HfSTe (space group Aem2) (+4.5% shear deformation between [001] and [010]) was studied in r2SCAN+D3(BJ), where its calculated band gap equals 0.00 eV. CuTa (space group P21/m) (at the lattice parameters of TaRh) was studied in HSE06, where its calculated band gap equals 0.00 eV. Bi2PbSn (space group Fm-3m) was studied in N12-SX, where its calculated band gap equals 0.00 eV. Within HSE06, Ca4GeTe2S3 (space group C2) (-0.8% uniaxial strain along [100]) is found to have a calculated band gap of 2.51 eV. Within evGW0@r2SCAN, GeKP (space group P63mc) is found to have a calculated band gap of 1.67 eV. Experiment gives Cd0.8Zn0.2O (alloy, Fm-3m) an optical gap of 2.52 eV (film, Optical gap). Within SCAN, Cd4ZnO5 (space group R3m) (at 2 GPa) (remark: doubtful: the gap is so narrow that the bands may be crossed or inverted) is found to have a calculated band gap of 0.04 eV. TaV7 (space group I4/mmm) (+3% shear deformation between [001] and [100]) was studied in HSE12s+SOC, where its calculated band gap equals 0.00 eV. Mg2Pb4Se5Te (space group P-3m1) was studied in B3LYP, where its calculated band gap equals 1.43 eV. IrRu4V5 (space group P4/mmm) was studied in PBEsol+DMFT, where its calculated band gap equals 0.00 eV. perovskite LuNiO3 (space group Pnma) (+2.25% shear deformation between [010] and [100]) was studied in PBEsol, where its calculated band gap equals 0.00 eV. Ir3Ni (space group P4/mmm) was studied in vdW-DF-cx, where its calculated band gap equals 0.00 eV. BaAu3Cu2 (space group P6/mmm) (on the lattice of BaPt3Cu2) was studied in HSE06, where its calculated band gap equals 0.00 eV. GeS3Sr (space group Pm-3m) was studied in LDA, where its calculated band gap equals 0.00 eV. HfNScTi (space group P-3m1) was studied in PBEsol, where its calculated band gap equals 0.00 eV. Measurements on unstrained RuTi (B2, Pm-3m) find a band gap of 0 eV (a metal, no gap). Within LDA, B2 RuTi (space group Pm-3m) (+1.5% axial strain along [111] at fixed cross-section) is found to have a calculated band gap of 0.00 eV. Within HSE06, LaLi3Al2 (space group P6/mmm) (-0.5% uniaxial strain along [11-20]) is found to have a calculated band gap of 0.00 eV. Within r2SCAN+rVV10, Ca4O10Zr3 (space group I4/mmm) (6 GPa) is found to have a calculated band gap of 3.76 eV. C2Ca (space group I4/mmm) (8 GPa) was studied in GW (G0W0@PBE), where its calculated band gap equals 2.35 eV. Mg2Be4Se3Te3 (space group P3m1) was studied in evGW@r2SCAN, where its calculated band gap equals 2.68 eV. Within r2SCAN, PPbRb (space group P63mc) is found to have a calculated band gap of 0.68 eV. Measurements on unstrained BaO (Fm-3m) find a band gap of 3.9 eV. Within HSE06, NiAs-type BaO (space group P63/mmc) (-2.4% biaxial strain parallel to (11-20), zero out-of-plane strain) is found to have a calculated band gap of 3.82 eV. Within HSE06, Ir3AgCu4 (space group Cm) (-0.5% biaxial strain in the (001) plane) is found to have a calculated band gap of 0.00 eV. Within LDA, Au4AgCuAl2 (space group R-3m) (+6.75% shear strain between [11-20] and [1-100]) is found to have a calculated band gap of 0.00 eV. Within r2SCAN+SOC, TaNbB4 (space group P6/mmm) is found to have a calculated band gap of 0.00 eV. C5Hf3NSc2Y (space group P1) was studied in optPBE-vdW, where its calculated band gap equals 0.00 eV. Cd3Hg2S5 (space group Imm2) (+1.5% biaxial strain in the (001) plane, other dimensions held) was studied in HSE06, where its calculated band gap equals 1.25 eV. Within evGW0@PBEsol, Al3N2P (space group Cmc21) is found to have a calculated band gap of 3.81 eV. Within HSE06, MoNb3Ru2 (space group P4/mmm) (-1% (001) biaxial strain) is found to have a calculated band gap of 0.00 eV. HfRu2Ti2V2Zr (space group P-4m2) (at the lattice parameters of HfZrTi2Mn2Ru2) was studied in PBEsol, where its calculated band gap equals 0.00 eV. Co2NiGa (space group P4/mmm) (spins parallel) was studied in PBEsol, where its calculated band gap equals 0.00 eV. Al2CoRh (space group Fm-3m) was studied in HSE06, where its calculated band gap equals 0.00 eV. Within evGW@r2SCAN, Mg2Cd4Se2S3Te (space group Cm) is found to have a calculated band gap of 2.45 eV.